SCAN+rVV10 predicts that Tl6MoO12 (R-3) has a computed smallest direct gap of 0.537 eV. DFT-HSE06 predicts that B4P2AsSb (P-4m2) (-4.5% uniaxial strain along [001], other dimensions held) has a computed band gap of 1.08 eV. rVV10 gives trigonal Hf₃Se₄Te₂ (P-3m1, no. 164) a density of states within about 0.2 eV of the Fermi level of 0.205 states/eV per atom, a shear modulus (Hill average) of 20.55 GPa, a Young's modulus (Hill average) of 50.88 GPa, an elastic constant C11 of 92.02 GPa, an elastic constant C12 of 19.15 GPa and an elastic constant C13 of 12.48 GPa. PET-OMat-S (machine-learned potential) gives Ta2WMoC2 (Pm) a bulk modulus of 260 GPa. Experimentally, Fe2B (tetragonal CuAl2-type, I4/mcm) has an ordered moment of 1.9 μB (for Fe). DFT-r2SCAN predicts that monoclinic Fe₂B (C2/m, no. 12) has a density of states within about 0.2 eV of the Fermi level of 0.453 states/eV per atom, a spin polarisation near the Fermi level of -37.47 % and a largest spin moment on one atom of 2.463 μB. DFT-PBEsol gives tetragonal BeMg₄Se₅ (I-4, no. 82) a mean electron effective mass of 0.19 electron masses. DFT-HSE06 gives monoclinic Mg₃Nb₂O₈ (C2/m, no. 12) (-3% strain applied along the [001] axis) a lowest optical phonon at the zone centre (negative if imaginary) of 126.2 cm⁻¹. DFT-HSE06 predicts that triclinic Lu₃CuO₆ (P-1, no. 2) (+1% strain applied along the [100] axis) has a lowest optical phonon at the zone centre (negative if imaginary) of 84.89 cm⁻¹. PET-MAD-S 1.6 (machine-learned potential) predicts that scheelite-type BaWO₄ has a volume of 16.8 Å³ per atom. DFT (LDA) gives CaSbO2Cl (P21/m) a mean electron effective mass of 0.80 electron masses. DFT-PBEsol predicts that tetragonal Na₂HgSnS₄ (I-4, no. 82) has an elastic constant C33 of 26.38 GPa, an elastic constant C44 of 14.63 GPa, a highest zone-centre vibration of the computed cell of 339.7 cm⁻¹, a Poisson's ratio (Hill average) of 0.378, a longitudinal speed of sound in a polycrystal of 3.214 km/s and a transverse speed of sound in a polycrystal of 1.422 km/s. vdW-DF3-opt2 predicts that Mg2AuSn (P4/mmm) has a volume of 20.7 Å³ per atom. rev-vdW-DF2 predicts that rhombohedral MoSTe (R3m, no. 160) (biaxially strained by +2% in the (0001) plane) has an energy relative to the unstrained cell of 9.930 meV/atom and a mean in-plane stress, positive in tension of 3.729 GPa. SCAN predicts that tetragonal SnPbTi₂O₆ (I4mm, no. 107) has a computed band gap of 1.46 eV. In experiments on unstrained SrFeO3 (cubic perovskite, Pm-3m), the highest zone-centre phonon is 559 cm⁻¹ (300 K, far-infrared ellipsometry). DFT-r2SCAN gives perovskite SrFeO₃ (biaxially strained by +1.5% in the (110) plane) (remark: without LO-TO splitting) a highest zone-center phonon frequency of 530 cm⁻¹. DFT-PBEsol gives triclinic BaAgO₄ (P-1, no. 2) (remark: doubtful: it relaxed to a cell whose proportions differ from the given one's by over 8%) a transverse speed of sound in a polycrystal of 1.732 km/s and an elastic Debye temperature of 231.7 K. DFT-r2SCAN predicts that tetragonal Lu₁₀CuAu (I4/mmm, no. 139) (+1.2% strain applied along the [001] axis) has a mean transverse strain of -0.323 %. DFT-PBEsol predicts that LaCuGa2Al (I-4m2) has a lowest optical phonon at the zone centre (negative if imaginary) of 67.18 cm⁻¹, a resistivity from phonons at 300 K (in the basal plane) of 16.34 μΩ cm, a resistivity from phonons at 300 K (along c) of 30.53 μΩ cm, an electron-phonon coupling constant λ of 0.286 and an electrons' mean free path at 300 K of 11.52 nm. DFT-PBEsol predicts that tetragonal SrRuGe₃ (I4mm, no. 107) has a bulk modulus of 90 GPa. PET-OMat-S (machine-learned potential) predicts that tetragonal TaNi₆Cd (P4/mmm, no. 123) has a formation energy of -0.17 eV per atom. HSE12s predicts that monoclinic Nb₁₀CoIr (C2/m, no. 12) has a volume of 16.8 Å³ per atom. DFT-PBEsol predicts that triclinic Cu₂InBTe₂Se₂ (P1, no. 1) has a bulk modulus of 69 GPa. DFT-r2SCAN gives rhombohedral SnGe₄ (R3m, no. 160) a lattice constant a of 4.148 Å, a lattice constant c of 50.83 Å, a density of 5.384 g/cm³ and a mean distance to the nearest neighbour of 2.505 Å. Experiment gives unstrained InAs (F-43m) a volume of 27.79 Å³/atom (diffraction). DFT-PBEsol gives NaCl-type InAs (biaxially strained by +1% in the (001) plane) a volume of 22.9 Å³ per atom.